First-principles data

Compound	Symmetry	Case	Functional	Remark	Result	experiment
zinc-blende AlP	No. 216	-2% biaxial strain parallel to (110)	GGA-PBE	-	E_strain 9.211 meV atom⁻¹; average in-plane stress (tensile positive) -3.530 GPa	-
rhombohedral BaAl2TiO6	No. 155	-	PBE+U	-	electron band mass 1.03 mₑ	-
monoclinic ZrWTe4	No. 7	-	PET-MAD-S 1.6 (machine-learned potential)	-	atomic volume 28 Å^3/atom	-
2H-WTe2	-	-	rev-vdW-DF2	-	modulus of rigidity (Hill average) 33.17 GPa; E_VRH 78.11 GPa; elastic constant C11 133.9 GPa; elastic constant C12 25.85 GPa; elastic constant C13 11.67 GPa	WTe2 (Pmn21): Young's modulus = 149.1 GPa (monolayer)
tetragonal SiSe2	No. 122	-	GGA-PBE	without LO-TO splitting	highest Γ-point phonon frequency 432 cm^-1	SiSe2 (bulk chain structure of edge-sharing tetrahedra, Ibam): highest zone-centre phonon = 515 cm⁻¹ (Raman)
Sb2STe2	-	sheet, isotropic in-plane strain of +2.25%	GGA-PBEsol	-	average nearest-neighbor distance 2.905 Å; out-of-plane distance between the outermost atoms 6.923 Å; shortest Sb–neighbor distance in the first coordination shell 2.706 Å; d_max from Sb to its first coordination shell 3.142 Å	-
PbS	-	sheet	r²SCAN	-	calculated band gap 2.1 eV	-
Ga3PAs2	P3m1	-	GGA-PBEsol	-	cell length a 3.936 Å; lattice parameter c 19.47 Å; ρ_calc 4.958 g/cm³; average nearest-neighbor distance 2.401 Å; shortest Ga–neighbor distance in the first coordination shell 2.366 Å; d_max from Ga to its first coordination shell 2.459 Å	-
tetragonal Sr2FeVO6	No. 123	pressurized to 16 GPa	r²SCAN	-	near-Fermi-level density of states (DOS, window half-width ≈ 0.2 eV) 0.208 states/eV per atom; spin polarisation of the electronic states near the Fermi level -28.40 %; maximum local spin moment 3.088 Bohr magnetons	-
tetragonal Rb4PtNiH4	No. 123	-	MACE-MPA-0 (machine-learned potential)	-	modulus of rigidity (Hill average) 6.20 GPa; E_VRH 16.21 GPa; elastic constant C11 26.44 GPa; elastic constant C12 13.00 GPa; elastic constant C13 6.41 GPa; elastic constant C33 22.92 GPa	-
hexagonal B4N3As	No. 187	-	WC	-	calculated band gap 0.3 eV	-
rhombohedral YLu2ScO6	No. 146	+0.5% biaxial strain parallel to (11-20)	r²SCAN	doubtful	harmonic average of the effective mass of holes over crystal directions 1.256 mₑ	-
tetragonal CaMnSe3	No. 87	-0.75% biaxial strain parallel to (110)	GGA-PBE	not the ground state; doubtful: the cell's symmetry or starting geometry may have kept it from a lower structure	average nearest-neighbor distance 2.614 Å; shortest Mn–neighbor distance in the first coordination shell 2.393 Å; d_max from Mn to its first coordination shell 2.411 Å	-
trigonal TlGaS2	No. 156	-	LDA	-	calculated smallest direct gap 0.223 eV	TlGaS2 (monoclinic, C2/c): smallest direct gap = 2.62 eV (single crystal, low temperature, exciton peak plus estimated exciton binding energy, exciton absorption)
orthorhombic Ag2Cu2Al	No. 71	-2.4% biaxial strain parallel to (100)	LDA	-	calculated band gap 0.0 eV	-
Mg3MnO4	C2/m	+1.5% uniaxial strain along [001], other dimensions held	GGA-PBEsol	-	average nearest-neighbor distance 2.120 Å; shortest Mg–neighbor distance in the first coordination shell 2.097 Å; d_max from Mg to its first coordination shell 2.153 Å	-